Simulation summary

DFT (PBE) gives VTaO5 (space group Pm) a lattice constant a of 3.840 Å, a unit-cell parameter b of 3.667 Å, a lattice parameter c of 6.527 Å, a D_calc of 5.734 g cm⁻³, an avg. NN distance rNN of 1.823 Å and a lattice angle β of the conventional cell of 100.7 deg.
LAK gives CdInAlO4 (space group R3m) (remark: doubtful) a hole eff. mass (directional harmonic avg.) of 3.138 m₀.
EAM (force field) predicts that CuCo6Ni5 (space group P3m1) has a C44 of 57.99 GPa.
DFT-LDA gives CdCl2 (space group R-3m) (+1.5% biaxial strain in the (0001) plane) a computed VBM–CBM gap of 3.02 eV. When unstrained CdCl2 (R-3m) is measured, the band gap is 6.4 eV (single crystal, near-normal-incidence reflectance).
SevenNet-0 (machine-learned potential) gives Pb3S2Se (space group P-3m1) (+0.75% uniaxial strain along [0001]) a volume per atom of 28.1 A^3/atom.
RPBE predicts that W2Ni (space group Fm-3m) has a density of states N(E) averaged over approximately EF ± 0.2 eV of 1.326 states/eV per atom.
PET-OMAD-S (machine-learned potential) predicts that polarite (PdBi) (+0.5% (001) biaxial strain) has an E_strain of 0.380 meV atom⁻¹ and an average in-plane stress (tensile positive) of 0.583 GPa.
DFT (PBEsol) predicts that HfSiC2 (space group P3m1) (uniaxial strain ∥ [0001]: +2%, transverse dimensions constant) has a computed VBM–CBM gap of 1.06 eV.
DFT (PBE) gives Al2Sc5N7 (space group R-3m) a volume per atom of 10.6 A^3/atom.
DFT-LDA gives B2 AlIr (pressurized to 4 GPa) an average Fermi velocity of 4.819 10⁵ m/s.
rVV10 predicts that Ga2AlBN4 (space group Cm) has a volume per atom of 13.3 A^3/atom.
r2SCAN meta-GGA gives CSi3O8 (space group C2/m) (remark: without LO-TO splitting) a top zone-centre optical mode of 1009 cm^-1.